Simulation summary

r²SCAN run on Au2In4Bi (I4mm) finished: atomic volume = 24 Å^3/atom
N12 run on ordered Ga0.75Al0.25As0.75Sb0.25 (R3m, rhombohedral), -2.4% biaxial strain parallel to (0001) finished: atomic volume = 23 Å^3/atom
rVV10 run on C18H10Cl2O2Se2 (P-1), at 4 GPa finished: atomic volume = 10 Å^3/atom
GGA-PBEsol run on zirconium (Zr) (Fm-3m, cubic) (remark: doubtful) finished: atomic volume = 22 Å^3/atom; vs experiment: Zr (Im-3m): volume 23.72 Å³/atom (diffraction)
vdW-DF-cx run on Mn8O (Fm-3m, cubic) (remark: doubtful) finished: atomic volume = 10 Å^3/atom
SCAN+rVV10 run on pentacene (C22H14) (P-1, triclinic), at a pressure of 1 GPa finished: atomic volume = 8 Å^3/atom; vs experiment: C22H14 (P-1) at ambient pressure: volume 9.19 Å³/atom (90 K, diffraction)
r²SCAN run on nickel(II) orthosilicate spinel finished: atomic volume = 9 Å^3/atom; vs experiment: volume 9.30 Å³/atom (296 K, diffraction)
r2SCAN+rVV10 run on Ru2InYO7 (Imma, orthorhombic) (remark: not the ground state) finished: atomic volume = 12 Å^3/atom
rVV10 run on C15Bi2O15W3 (P-1, triclinic), at a pressure of 2 GPa (remark: doubtful: the cell isn't fully relaxed) finished: atomic volume = 15 Å^3/atom; vs experiment: C15Bi2O15W3 (P-1) at ambient pressure: volume 17.61 Å³/atom (diffraction)
PET-OMat-S (machine-learned potential) run on Co6TaTi (Fm-3m, cubic) finished: atomic volume = 12 Å^3/atom
r2SCAN+D3(BJ) run on MnC2N2S2 (C2/m, monoclinic), ↑↑ spin arrangement finished: atomic volume = 17 Å^3/atom; vs experiment: MnC2N2S2 (C2/m): volume 18.02 Å³/atom (2 K, diffraction)
HSE run on zirconium digermanide (ZrGe2) (P6_222, hexagonal) finished: atomic volume = 18 Å^3/atom; vs experiment: ZrGe2 (Cmcm): volume 17.78 Å³/atom (diffraction)